DFT results

Compound; Space group; Case; Method; Remark; Result; experiment
MoZr2C2N; P3m1; -; LDA; -; density of states within about 0.2 eV of the Fermi level 0.371 states/eV per atom; -
ordered Zr0.5Ti0.5N; #164; -; MACE-MPA-0 (machine-learned potential); -; formation energy -1.43 eV per atom; -
InHgO; #123; -; SevenNet-l3i5 (machine-learned potential); doubtful: it relaxed to a cell whose proportions differ from the given one's by over 8%; elastic constant C44 10.47 GPa; -
cubic SrTiO3; Pm-3m; -; GLLB-SC; doubtful; hole mass (harmonic mean over directions) 1.983 m_e; -
ordered Mg2Sn0.5Si0.5O4; #12; -; GGA-PBE; -; electron effective mass 0.33 electron masses; -
BaBe2FeO4; #190; -; PBE+U; -; theoretical gap between filled and empty bands at the mesh's k-points, which can be wider than the band gap (0 if under 0.1 eV) 3.07 eV; -
Ti3VO8; #65; started as Cmmm (form 1); HSE; -; magnetic moment 0.08 μB per atom; -
TiGe3O8; #71; -; vdW-DF-cx; doubtful: it includes the strain energy of another functional's geometry; formation energy -2.07 eV per atom; -
HfO2; -; sheet; HSE; -; electron affinity 2.39 eV; -
InFeO3; #194; -; GGA-PBEsol; -; "lattice constant a 3.306 Å; lattice constant c 11.81 Å; density 6.495 g/cm³; mean distance to the nearest neighbour 1.960 Å; shortest distance from O to its first shell of neighbours 1.904 Å; longest distance from O to its first shell of neighbours 1.909 Å"; a = 3.327, c = 12.175 Å (296 K, diffraction)
MgCdPI; #156; -; PBEsol+D3(BJ); -; lowest optical phonon at the zone centre (negative if imaginary) 30.34 cm⁻¹; -
FeAu2Ni4; R-3m; -; GGA-PBEsol; -; magnetic moment 0.75 μB per atom; -
WS2; -; sheet; GGA-PBEsol; -; density of states within about 0.2 eV of the Fermi level 0.430 states/eV per atom; -
ordered PbZnS1.5Se0.5; #156; on the lattice of Cd2Zn2S3Se; r²SCAN; -; "mean distance to the nearest neighbour 2.432 Å; mean distance from the Pb site to its 4 nearest neighbours 2.667 Å"; -
MnP-type nickel monosilicide; -; -0.8% biaxial strain in the (001) plane; GGA-PBEsol; doubtful: the k-mesh, or the interpolation on it, may be too coarse; density of states within about 0.2 eV of the Fermi level 0.273 states/eV per atom; -
SnGe2SiO8; Immm; +1.5% uniaxial strain along [001]; PBE+D3; -; hole mass (harmonic mean over directions) 1.406 m_e; -
LiCdGa2; #10; -; SCAN; -; density of states within about 0.4 eV of the Fermi level 0.311 states/eV per atom; -
IrNiSi; #216; -; GGA-PBEsol; -; "density 11.20 g/cm³; mean distance to the nearest neighbour 2.377 Å; lattice constant a 5.490 Å; mean distance from the Ir site to its 4 nearest neighbours 2.377 Å"; -
MoReS4; P-6m2; -; LDA; -; density of states within about 0.2 eV of the Fermi level 0.558 states/eV per atom; -
ordered Si0.5Ge0.2Sn0.3; #160; -1.5% biaxial strain in the (0001) plane; PET-OMAD-S (machine-learned potential); -; volume 23.9 Å³ per atom; -
ordered YSc0.5Ga0.5N2; #139; -; GGA-PBE; -; elastic constant C44 120.5 GPa; -
Ba2TiPbO6; #225; -3.6% biaxial strain in the (001) plane; PET-OMat-S (machine-learned potential); -; "energy relative to the unstrained cell 33.76 meV/atom; mean in-plane stress, positive in tension -11.05 GPa"; -
heptascandium decachloride; #12; -; SevenNet-l3i5 (machine-learned potential); -; volume 26.3 Å³ per atom; volume 23.71 Å³/atom (diffraction)
SnGeSi; Cm; +1.6% biaxial strain in the (001) plane, other dimensions held; GGA-PBE; -; "energy relative to the unstrained cell 5.203 meV/atom; mean in-plane stress, positive in tension 2.016 GPa"; -